Computed values

Ti2PtAl3 [P3m1] by BLYP -> mean atomic volume 17.2 A^3/atom
In5AlAs2Sb4 [P3m1, #156], +2% equibiaxial strain in (0001) by SCAN+rVV10 -> mean atomic volume 32.2 A^3/atom
Zr2Ni2AlSb [I-42d, #122] by r2SCAN+rVV10 -> mean atomic volume 18.1 A^3/atom
LiZn2AlSe4 [I-4, #82] by DFT-PBEsol -> mean atomic volume 22.4 A^3/atom
HfIr3 [Pm-3m] by HISS -> mean atomic volume 15.0 A^3/atom; vs experiment: volume = 15.23 Å³/atom (diffraction)
rock-salt BaO [Fm-3m] by DFT-r2SCAN -> mean atomic volume 21.3 A^3/atom
MoAl5 [Amm2, #38] by DFT-HSE06 -> mean atomic volume 15.5 A^3/atom; vs experiment: MoAl5 (R-3c): volume = 15.47 Å³/atom (diffraction)
ZrF4 [Fdd2, #43] by DFT-PBEsol -> mean atomic volume 15.3 A^3/atom; vs experiment: ZrF4 (P42/m): volume = 12.04 Å³/atom (293 K, diffraction)
CdPb3Sn2S6 [Pm, #6], at p = 6 GPa by SOGGA -> mean atomic volume 21.9 A^3/atom
NiAl2 [Cmmm] by SevenNet-l3i5 (machine-learned potential) -> mean atomic volume 13.2 A^3/atom
FeTaF6 [Fm-3m], -1% uniaxial strain along [001] by r2SCAN+rVV10 -> mean atomic volume 16.1 A^3/atom
Lu2C3N6 [R-3c, #167] by CAM-B3LYP -> mean atomic volume 15.5 A^3/atom; vs experiment: volume = 15.13 Å³/atom (293 K, diffraction)
La2YScO6 [R3, #146] by HISS -> mean atomic volume 15.1 A^3/atom
SnGeSi8 [Cm, #8] by DFT-r2SCAN -> mean atomic volume 21.6 A^3/atom
Er2BiTe [R-3m, #166] by SevenNet-l3i5 (machine-learned potential) -> mean atomic volume 29.9 A^3/atom
Y2Fe2BC [Imma, #74] by PET-OMat-S (machine-learned potential) -> mean atomic volume 15.5 A^3/atom